Compound  Symmetry  Case  Functional  Result  expt.
tetragonal Sr4Au3Sb  I4/mmm  +1% biaxial strain in the (001) plane  r2SCAN  strain normal to the (001) plane -0.749 %  -
tetragonal Ti2Si  I4/mcm  -  HSE06  bulk modulus 158 GPa  -
shandite-type Ni3In2Se2  -  +1% uniaxial strain along [1-100]  PET-OMAD-S (machine-learned potential)  energy relative to the unstrained cell 0.460 meV/atom; uniaxial stress, positive in tension 0.878 GPa  -
tetragonal S  P4_12_12  at 4 GPa  vdW-DF-C09  volume 18.7 Å³/atom  S (Fddd) at ambient pressure: volume 26.15 Å³/atom (293 K, diffraction)